SCAN run on MoZrN2 (P4/mmm, no. 123), on the lattice of HfZrN2 finished: DOS within ~0.2 eV of E_F = 0.709 states/eV per atom, mean Fermi speed = 4.589 10⁵ m/s
HSE06@PBE run on In2Al3BN6 (Cm) finished: calculated E_g = 2.73 eV
EAM (force field) run on Cu4CoPtNi2 (P4mm, no. 99) (remark: doubtful: it relaxed to a cell whose proportions differ from the given one's by over 8%) finished: mean atomic volume = 11.8 Å³ per atom
PET-OMat-S (machine-learned potential) run on MgO (Fm-3m, no. 225) finished: mean atomic volume = 9.6 Å³ per atom [measured: volume = 9.35 Å³/atom (300 K, diffraction)]
MACE-MPA-0 (machine-learned potential) run on MgCdZn2Si2O8 (C2, no. 5), -1% biaxial strain in the (010) plane finished: mean atomic volume = 12.4 Å³ per atom
non-SCC DFTB (tight binding) run on alpha-quartz SiO2 (P3_221, no. 154), +1% biaxial strain in the (0001) plane finished: mean atomic volume = 12.5 Å³ per atom [measured: unstrained SiO2 (P3221): volume = 12.58 Å³/atom (298 K, diffraction)]
PBEsol run on Re3Mn3In2C2 (P-4m2, no. 115), -3% biaxial strain in the (001) plane (remark: not the ground state) finished: DOS within ~0.2 eV of E_F = 0.813 states/eV per atom, spin polarization near the Fermi level = -3.57 %, max. atomic spin moment m_s = 1.730 μB, E_strained − E_unstrained = 41.52 meV atom⁻¹, mean biaxial stress (tension positive) = -17.76 GPa
LDA run on Ti2SeS (Imm2, no. 44), +1.5% biaxial strain in the (100) plane, other dimensions held finished: calculated E_g = 0.00 eV
PBEsol run on zincblende SiGe finished: bulk modulus = 81 GPa
PBE run on Pt8Ge3Si5 (Pm, no. 6), +1% biaxial strain in the (001) plane finished: maximum first-shell Si–neighbour separation r_max = 2.987 angstrom, (001) out-of-plane strain = -1.021 %
PBEsol run on ScTaIn2As2 (F222, no. 22), +2.25% biaxial strain in the (001) plane finished: maximum first-shell As–neighbour separation r_max = 3.139 angstrom, (001) out-of-plane strain = -1.076 %
PBE run on Ge7Si3 (R3m), -0.8% biaxial strain in the (10-10) plane finished: unit-cell parameter a = 4.016 angstrom, c lattice constant = 48.67 angstrom, mass per unit volume = 4.369 g/cm3, mean nearest-neighbor separation = 2.422 angstrom, shortest center-to-vertex distance in the Si coordination polyhedron = 2.352 angstrom, maximum first-shell Si–neighbour separation r_max = 2.446 angstrom
revPBE run on Hf3GeO8 (P2/m, no. 10) (remark: doubtful: it includes the strain energy of another functional's geometry) finished: enthalpy of formation = -2.84 eV per atom
HSE06@PBE run on NaMg4LaP4 (P2/m, no. 10) finished: calculated minimum direct energy gap = 1.632 eV
GFN1-xTB (tight binding) run on Mo4SeS7 (Cm, no. 8), +1.5% biaxial strain in the (001) plane (remark: doubtful: it relaxed to a cell whose proportions differ from the given one's by over 8%) finished: direction-averaged hole mass m_h (harmonic mean) = 1.263 m₀, E_strained − E_unstrained = 2.312 meV atom⁻¹, mean biaxial stress (tension positive) = 1.288 GPa
LDA run on MnGeTe2 (Pmmm, no. 47) finished: max. atomic spin moment m_s = 3.999 μB
PET-OMat-S (machine-learned potential) run on NiCuAl (F-43m) finished: elastic stiffness coefficient c11 = 114.1 GPa, elastic stiffness coefficient c12 = 117.8 GPa, elastic stiffness coefficient c44 = -0.27 GPa
PBE run on AlB2P2Sb (P3m1, no. 156) finished: enthalpy of formation = 0.00 eV per atom
SCAN run on Co4NiSi10 (R-3m, no. 166), +4.5% shear strain between [1-100] and [0001] finished: DOS within ~0.4 eV of E_F = 0.278 states/eV per atom
rigid-ion Morse (force field) run on Sc2GeSnO7 (Cm, no. 8) (remark: doubtful: it relaxed to a cell whose proportions differ from the given one's by over 8%; without LO-TO splitting) finished: top zone-centre optical mode = 969 cm^-1
PBEsol run on Fe2Pt2PdNi3 (Pmm2, no. 25), -4.5% uniaxial strain along [001] finished: magnetization M = 1.13 μ_B/atom
PBE run on Pt2Ni2Ga3Al3 (Pm), +1.5% biaxial strain in the (001) plane finished: mean atomic volume = 15.6 Å³ per atom
r²SCAN run on ZrHf2N4 (R3m, no. 160) finished: calculated E_g = 1.13 eV
PBE run on Li2Sr4Mn3P6 (Cmcm, no. 63) finished: unit-cell parameter a = 4.255 angstrom, lattice constant b = 18.83 angstrom, c lattice constant = 15.88 angstrom
PBE run on wurtzite-derived ZnSiN2, +1.5% uniaxial strain along [100] finished: mean atomic volume = 10.6 Å³ per atom
PBEsol run on GaBP2 (P-4m2, no. 115) finished: wavenumber of the lowest-lying optical phonon at the Brillouin zone centre (negative if imaginary) = 162.5 cm^-1
MACE-MPA-0 (machine-learned potential) run on LaLuSc2O6 (R32) (remark: without LO-TO splitting) finished: top zone-centre optical mode = 662 cm^-1
PBEsol run on TiVGa5 (Pmc2_1, no. 26) finished: DOS within ~0.4 eV of E_F = 0.483 states/eV per atom
LAK run on Ta3VW2N6 (Pmm2, no. 25), +3% biaxial strain in the (001) plane finished: calculated E_g = 0.00 eV
Stillinger-Weber (force field) run on Mo2SeS3, 2D sheet, -1.6% uniaxial strain along a shortest lattice vector finished: E_strained − E_unstrained = 2.281 meV atom⁻¹, uniaxial membrane stress (negative in compression) = -1.591 N/m
LDA run on Sn3Zn5Se7Te (Pm) (remark: doubtful) finished: electron effective mass = 0.36 m₀
PBE run on SnGeO4 (P2_1/c, no. 14), +0.5% biaxial strain in the (001) plane finished: maximum first-shell Ge–neighbour separation r_max = 1.999 angstrom, (001) out-of-plane strain = -0.347 %